DFT results

Within r2SCAN+rVV10, B6H10 (space group Cmc21) is found to have a volume per atom of 9 Å^3/atom. In the lab, B6H10 (P21/c) shows a volume of 9.07 Å³/atom (diffraction).
Ba2U3S9 (space group C2/c) was studied in r2SCAN+rVV10, where its largest magnetic moment from the spin density integrated over an atomic sphere equals 1.54 μ_B and its altermagnetic stabilisation energy, min E_other − min EAM equals -0.3 meV per magnetic atom.
Sr2HfS4 (space group #11) was studied in r2SCAN + SOC, where its r2SCAN band gap with spin-orbit coupling equals 2.84 eV.
Within r²SCAN, Sc4Pd7Si2 (space group #55) is found to have a product of resistivity and electron mean free path along the least favourable axis of 79.9 ×10⁻¹⁶ Ω m².
Within r2SCAN+U, Sr3Cr2O6 (space group #139) is found to have a shortest Cr–O bond length of 1.87 Å and a shortest Sr–O bond length of 2.46 Å.
Cu4GaAl (space group C2/m) was studied in r²SCAN, where its volume-normalised absorption cross-section of a small spherical particle in water over 400–700 nm equals 19 μm²/μm³ and its volume-normalised absorption cross-section of a small spherical particle in water over 700–1350 nm equals 3.0 μm²/μm³.
Cs3Sm3PuS8 (space group #166) was studied in r2SCAN+rVV10, where its electron density-of-states effective mass equals 6.5 m₀, its electron effective density of states (Nc) at room temperature equals 4.1e+20 cm^-3, its CB1–CB2 separation within the CBM spin channel equals 0.09 eV, its energy separation to the opposite-spin conduction band minimum equals 1.14 eV, its mh* equals 1.8 m₀ and its effective hole mass for density of states calculations equals 1.9 m₀.
Within r²SCAN, SrIrSi3 (space group #107) is found to have an ωp of 4.30 eV, a r.m.s. Fermi speed of 6.04 ×10⁵ m/s, a λ × ρ0 of 17.1 ×10⁻¹⁶ Ω m², a lowest Drude plasma frequency of 4.03 eV, a largest intraband plasma frequency of 4.79 eV and an electrical resistivity times electron mean free path (ρ·λ) for transport along the best axis of 13.7 ×10⁻¹⁶ Ω m².
Within r²SCAN, Ca3CePu2N6 (space group #12) is found to have a magnetization of 0.51 T.
Within r²SCAN, KAc(NH2)4 (space group C2/c) is found to have an E_hull of 0.0 meV atom⁻¹, an E_coh per atom of 3.59 eV/atom, a density of 3.05 g/cc and a SOC-corrected formation energy of -0.570 eV/atom.
Al2VO(BO3)2 (space group #155) was studied in r2SCAN+U, where its effective mass of conduction electrons within the a–b plane equals 0.57 m₀ and its electron effective mass along the c axis equals 0.50 m₀.
Within r²SCAN, La4CoNi3 (space group #25) is found to have a 11 component of the elastic stiffness tensor in Voigt notation of 76.7 GPa, a 12 component of the elastic stiffness tensor in Voigt notation of 43.0 GPa, a 13 component of the elastic stiffness tensor in Voigt notation of 36.0 GPa, a 22 component of the elastic stiffness tensor in Voigt notation of 71.5 GPa, a 23 component of the elastic stiffness tensor in Voigt notation of 54.5 GPa and a 33 component of the elastic stiffness tensor in Voigt notation of 53.5 GPa.
Within r2SCAN+rVV10 shifted to the HSE06 gap, PoBr (space group #12) is found to have a refractive index n for 589 nm light polarised at 9° to the c axis of 3.82, a refractive index (589 nm, nearly ⊥ bc plane) of 4.66 and a RI at 589 nm (along b) of 4.83.
Sr5GaGe2 (space group #140) was studied in r²SCAN, where its modulus of the germanium nuclear quadrupole coupling e²Qq/h equals 48.7 MHz and its Ge NQR frequency ν_NQR (highest line) equals 7.95 MHz.
Within r²SCAN, Ag7NbS6 (space group #1) is found to have an EFG tensor eigenvalue Vzz for Nb of 2.82 ×10²¹ V/m², an electric field gradient asymmetry η at the niobium nucleus of 0.67, a modulus of the niobium nuclear quadrupole coupling e²Qq/h of 21.8 MHz and a Nb NQR frequency ν_NQR (highest line) of 3.50 MHz.
Sn3Te3Se (space group #11) was studied in r2SCAN+rVV10, where its calculated electronic band gap equals 0.0 eV.
Within r²SCAN, Co5Pt (space group #123) is found to have a shortest Co–Co distance of 2.45 Å and a shortest Pt–Pt distance of 2.61 Å.
CaPtGeO6 (space group P-31c) was studied in r²SCAN, where its calculated electronic band gap equals 0.2 eV.
Within HSE, La3MgTi4O12 (space group #1) is found to have a calculated electronic band gap of 1.5 eV.
Within r²SCAN, AgAlSnSe4 (space group Imma) is found to have an electron density-of-states effective mass of 0.12 m₀, an electron effective density of states (Nc) at room temperature of 1e+18 cm^-3, a spacing of the two lowest CBs of 0.36 eV, a mh* of 0.61 m₀, an effective hole mass for density of states calculations of 4.0 m₀ and a VB effective density of states at room temperature of 2e+20 cm^-3.
Na4TiSe4 (space group #15) was studied in r2SCAN+rVV10, where its shortest Ti–Se bond length equals 2.35 Å and its shortest Na–Se bond length equals 2.84 Å.
CaYIrGe2 (space group #12) was studied in HSE, where its calculated electronic band gap equals 0.0 eV.
Within r²SCAN, ZrMn12 (space group #5) is found to have a DOS at the Fermi level of 0.53 per eV per atom.
Sr2Ir3Zn9 (space group C2/c) was studied in r²SCAN, where its product of resistivity and electron mean free path along the least favourable axis equals 24.9 ×10⁻¹⁶ Ω m².
Hf3Ga3Al (space group #63) was studied in r²SCAN, where its bare conduction-electron plasma energy Ep equals 3.59 eV, its lowest bare plasma energy over all polarisations equals 3.45 eV, its position of the lowest plasmon resonance equals 16.59 eV, its αs (opaque sample) equals 48 %, its daylight transmittance of a 10 nm film equals 28 % and its hyperbolic bandwidth equals 0.00 eV.
Y5Zn2Al (space group #140) was studied in r²SCAN, where its ωp equals 1.90 eV, its r.m.s. Fermi speed equals 1.97 ×10⁵ m/s, its λ × ρ0 equals 29.1 ×10⁻¹⁶ Ω m², its lowest Drude plasma frequency equals 1.82 eV, its largest intraband plasma frequency equals 2.06 eV and its electrical resistivity times electron mean free path (ρ·λ) for transport along the best axis equals 24.6 ×10⁻¹⁶ Ω m².
Within r²SCAN, CoRh6Ir5 (space group #71) is found to have a DOS at the Fermi level of 1.06 per eV per atom.
Within r2SCAN+rVV10 shifted to the HSE06 gap, CuP4S3Br (space group #2) is found to have an energy at which direct absorption first reaches 1 per micrometre of 3.12 eV, a calculated absorption onset relative to the band gap of 0.19 eV, an energy at which direct absorption first reaches 10 per micrometre of 3.64 eV, a linear absorption coefficient (direct transitions, 589 nm) of 0.00 per μm and a maximum theoretical PV efficiency for a 0.5-micrometer-thick absorber (direct absorption only) of 3.1 %.
Within r²SCAN, NaPbClF2 (space group #63) is found to have an electron occupation of the 2p subshell per fluorine atom of 5.7 and a fluorine 2p band centre (filled states only, valence band top at zero) of -2.99 eV.
ordered VI1.5Br0.5 (space group #12) was studied in r2SCAN+U+rVV10, where its bandgap pressure coefficient αP equals -58.4 meV/GPa, its calculated band gap volume deformation potential equals 0.93 eV, its calculated V(∂Eg^dir/∂V) equals 0.83 eV, its d ln M/d ln V equals 0.03 and its bulk modulus of elasticity equals 16.0 GPa.
K2BiScSe4 (space group #10) was studied in r2SCAN+rVV10, where its volume per atom equals 28 Å^3/atom.
Ca2RhPdZn (space group #44) was studied in r²SCAN, where its EFG tensor eigenvalue Vzz for Ca equals -2.51 ×10²¹ V/m², its electric field gradient asymmetry η at the calcium nucleus equals 0.79, its modulus of the calcium nuclear quadrupole coupling e²Qq/h equals 2.47 MHz, its Ca NQR frequency ν_NQR (highest line) equals 0.494 MHz, its EFG tensor eigenvalue Vzz for Rh equals -10.7 ×10²¹ V/m² and its electric field gradient asymmetry η at the rhodium nucleus equals 0.55.